[r2SCAN+D3(BJ)] AlClBr2 in P1 (remark: without LO-TO splitting): top optical phonon = 405 cm-1
[AM05] Ac4N2O3 in C2/m, no. 12 (remark: doubtful): hole mass (harmonic mean over directions) = 2.287 m_e
[PET-OMat-S (machine-learned potential)] Mg3Y6Al2In in Immm (remark: without LO-TO splitting): top optical phonon = 245 cm-1
[DFT-HSE06] Zn2CdHgS3Se in Amm2, no. 38, biaxially strained by +2.25% in the (100) plane: computed smallest direct gap = 1.323 eV, energy relative to the unstrained cell = 8.207 meV/atom, mean in-plane stress, positive in tension = 2.464 GPa
[DFT-PBEsol] In2Ga3P4As in R3m: energy of formation = -0.3 eV/atom
[HSE03] TiAl2 in Cmmm, no. 65, under biaxial strain of -3% in the (100) plane, other dimensions fixed (remark: without LO-TO splitting): top optical phonon = 395 cm-1
[DD-RSH-CAM] KAgTl2O2 in Cm: computed band gap = 1.4 eV
[DFT-HSE06] Ra2ZnSO6 in Fm-3m, no. 225: lowest optical phonon at the zone centre (negative if imaginary) = -115.9 cm⁻¹
[rev-vdW-DF2] VMo3N4 in P-6m2, no. 187: density of states within about 0.2 eV of the Fermi level = 0.373 states/eV per atom
[LC-ωPBE] Pb2Ge2STe3 in R3m, no. 160: volume = 29 Å³/atom
[DFT-HSE06] La2GaSi in Pmc2_1, no. 26: density of states within about 0.2 eV of the Fermi level = 0.747 states/eV per atom
[DFT-PBEsol] NbRuIrCo in Pmmm, no. 47, biaxially strained by +0.8% in the (001) plane: density of states within about 0.2 eV of the Fermi level = 0.831 states/eV per atom, mean Fermi velocity = 4.152 10⁵ m/s, energy relative to the unstrained cell = 2.461 meV/atom, mean in-plane stress, positive in tension = 3.543 GPa
[DFT-PBEsol] IrWO4 in I41md (remark: doubtful: two programs disagree under PBEsol): density of states within about 0.4 eV of the Fermi level = 0.341 states/eV per atom, largest spin moment on one atom = 0.509 μB
[TM] Ta3Cu2Al3 in P3m1 (remark: doubtful: it includes the strain energy of another functional's geometry): energy of formation = 0.0 eV/atom
[DFT-HSE06] YCoAl5 in P4/mmm, no. 123, uniaxial [100] strain of +3%: density of states within about 0.2 eV of the Fermi level = 0.231 states/eV per atom, energy relative to the unstrained cell = 9.582 meV/atom, uniaxial stress, positive in tension = 5.857 GPa
[DFT (LDA)] Hf2ZrAgN in P4/mmm: density of states within about 0.2 eV of the Fermi level = 0.493 states/eV per atom
[r2SCAN+D3(BJ)] InAlO3 in Cmc2_1, no. 36: density = 5.217 g/cm³, mean distance to the nearest neighbour = 1.841 Å, lattice constant a = 3.204 Å, lattice constant b = 14.84 Å, lattice constant c = 5.082 Å, mean distance from the O site to its first shell of neighbours = 1.787 Å
[DFT-r2SCAN] Rh2Ga2Ge in P-3m1, no. 164: energy of formation = -0.5 eV/atom
[DFT-r2SCAN] SnGe4Si in Imm2, at 3 GPa (remark: without LO-TO splitting): top optical phonon = 392 cm-1
[DFT-r2SCAN] zirconium(III) nitride in P-62m, no. 189, under biaxial strain of +2.4% in the (0001) plane, other dimensions fixed: mean distance to the nearest neighbour = 2.250 Å, shortest distance from Zr to its first shell of neighbours = 2.227 Å, longest distance from Zr to its first shell of neighbours = 2.296 Å
[SevenNet-0+D3(BJ) (machine-learned potential)] ThOHCl in R-3m: lowest optical phonon at the zone centre (negative if imaginary) = 62.11 cm⁻¹
[DFT-PBEsol] Li2AgInCl6 in R3, no. 146: mean electron mass = 0.47 m_e
[r2SCAN+rVV10] Hg5Se4Te in R3m: volume = 30 Å³/atom
[DFT-r2SCAN] BaPbCdO2Br2 in Cm, no. 8: volume = 25 Å³/atom
[DFT-PBEsol] rock-salt SnSe in Fm-3m: density = 6.228 g/cm³, mean distance to the nearest neighbour = 2.976 Å, lattice constant a = 5.952 Å, mean distance from the Sn site to its 6 nearest neighbours = 2.976 Å; vs experiment: a = 6.02 Å (halite, 298 K); SnSe (orthorhombic distorted rock salt, Pnma): density 6.18 g/cm³ (300 K)
[DFT-HSE06] Cd4ZnSTe4 in R3m, no. 160: energy of formation = -0.6 eV/atom
[DFT-PBEsol] La6Al2NO in Fm-3m, no. 225 (remark: doubtful): density of states within about 0.2 eV of the Fermi level = 0.556 states/eV per atom
[rSCAN] MoSiB4 in P6/mmm, no. 191, in the MoAlB4 lattice: density of states within about 0.2 eV of the Fermi level = 0.482 states/eV per atom
[DFT (LDA)] Mn3Pt in P4mm, no. 99 (remark: not the ground state): density of states within about 0.4 eV of the Fermi level = 1.193 states/eV per atom, largest spin moment on one atom = 0.000 μB; vs experiment: Mn3Pt (phase not stated): ordered moment 3 μB (for Mn, 77 K, atomically ordered)
[DFT-PBEsol] Sr2ScAuO6 in Fm-3m, no. 225: energy of formation = -2.2 eV/atom
[DFT-PBEsol] ZnHgSe2 in Cm, no. 8, uniaxial [001] strain of +2%: energy relative to the unstrained cell = 1.717 meV/atom, uniaxial stress, positive in tension = 1.103 GPa
[DFT-PBEsol] zinc molybdenum oxide in P2/c, no. 13, uniaxial [001] strain of +1.5% (remark: without LO-TO splitting): top optical phonon = 858 cm-1; vs experiment: unstrained ZnMoO4 (P2/c): highest zone-centre phonon 878 cm⁻¹ (powder, FT-Raman)